DFT results

With r2SCAN+rVV10, we obtain for cupric perrhenate (C2/m) a maximum on-site magnetic moment of 0.72 μ_B, a J_s of 0.00 T and an energetic preference for ferromagnetism over the lowest-lying alternative ordering of -1 meV per magnetic atom. Experimentally, it has a saturation moment per atom of 0.09091 μB (powder, 2 K, VSM M-H curve to 9 T).

With r2SCAN meta-GGA, we obtain for Na5Pu3O12 (R-3) a maximum on-site magnetic moment of 1.77 μ_B and a J_s of 0.21 T.

Calculations on Li5Fe2N4 (I222) with r2SCAN+rVV10 yield a maximum on-site magnetic moment of 2.89 μ_B and a J_s of 0.00 T.

Calculations on Cs2CoMn2S4 (C222) with r2SCAN meta-GGA (remark: the magnetic order is undecided) yield a maximum on-site magnetic moment of 4.01 μ_B and a J_s of 0.00 T.

With r2SCAN+U, we obtain for Fe2OF3 (P2_1) a maximum on-site magnetic moment of 3.81 μ_B, a J_s of 0.00 T and an energetic preference for ferromagnetism over the lowest-lying alternative ordering of -124 meV per magnetic atom.

Calculations on LaRh2As2 (P4/nmm) with r2SCAN meta-GGA yield a maximum on-site magnetic moment of 0.35 μ_B, a J_s of 0.00 T, a magnitude of the spin polarisation of the Fermi-level density of states of 0.0 % and an energetic preference for ferromagnetism over the lowest-lying alternative ordering of -0.5 meV per magnetic atom.

Calculations on Mn3Fe2B2 (Amm2) with r2SCAN meta-GGA yield a maximum on-site magnetic moment of 3.23 μ_B, a J_s of 0.35 T, a magnitude of the spin polarisation of the Fermi-level density of states of 30 % and an energetic preference for ferromagnetism over the lowest-lying alternative ordering of -33 meV per magnetic atom.

Calculations on Bi2Ni6O11 (P-1) with r2SCAN+U yield a maximum on-site magnetic moment of 1.66 μ_B, a J_s of 0.00 T and an energetic preference for ferromagnetism over the lowest-lying alternative ordering of -52 meV per magnetic atom.

Calculations on Sr2FeOsO6 (P2_1/c) with r2SCAN meta-GGA yield a maximum on-site magnetic moment of 3.80 μ_B, a J_s of 0.00 T and an energetic preference for ferromagnetism over the lowest-lying alternative ordering of -158 meV per magnetic atom.

Calculations on PbSb2O6-type manganese(II) antimonate with r2SCAN+rVV10 yield a maximum on-site magnetic moment of 4.30 μ_B, a J_s of 0.00 T and an energetic preference for ferromagnetism over the lowest-lying alternative ordering of -6 meV per magnetic atom. In the lab, it shows a saturation moment per atom of 0.5444 μB (powder, in a saturating field, 2.4 K, pulsed-field magnetisation up to 25 T). In the lab, MnSb2O6 (P321) shows an ordered moment of 4.6 μB (for Mn, at 2.6 K, by neutron diffraction, on a powder).

With r2SCAN meta-GGA, we obtain for LiCoPdF6 (P-31c) a maximum on-site magnetic moment of 3.00 μ_B and a J_s of 0.24 T.

Calculations on chromium(III) tantalate (I4_1md) with PBE+U yield a maximum on-site magnetic moment of 2.47 μ_B, a J_s of 0.52 T and an energetic preference for ferromagnetism over the lowest-lying alternative ordering of 2 meV per magnetic atom.

With DFT (PBE), we obtain for NdScSb (I4/mmm) (remark: 4f moments left out) a maximum on-site magnetic moment of 0.34 μ_B, a J_s of 0.00 T, a magnitude of the spin polarisation of the Fermi-level density of states of 0.0 % and an energetic preference for ferromagnetism over the lowest-lying alternative ordering of -1 meV per magnetic atom.

With r2SCAN meta-GGA, we obtain for EuIn4 (C2/m) a maximum on-site magnetic moment of 6.93 μ_B, a J_s of 0.00 T, a magnitude of the spin polarisation of the Fermi-level density of states of 0.0 % and an energetic preference for ferromagnetism over the lowest-lying alternative ordering of -1 meV per magnetic atom.

Calculations on KFeCrO4 (Cc) with r2SCAN+U yield a maximum on-site magnetic moment of 3.69 μ_B, a J_s of 0.31 T and an energetic preference for ferromagnetism over the lowest-lying alternative ordering of -181 meV per magnetic atom.

With r2SCAN+U, we obtain for CaLaNiO4 (I4mm) (remark: the magnetic order is undecided) a maximum on-site magnetic moment of 1.15 μ_B, a J_s of 0.13 T, a magnitude of the spin polarisation of the Fermi-level density of states of 100 % and an energetic preference for ferromagnetism over the lowest-lying alternative ordering of 1 meV per magnetic atom.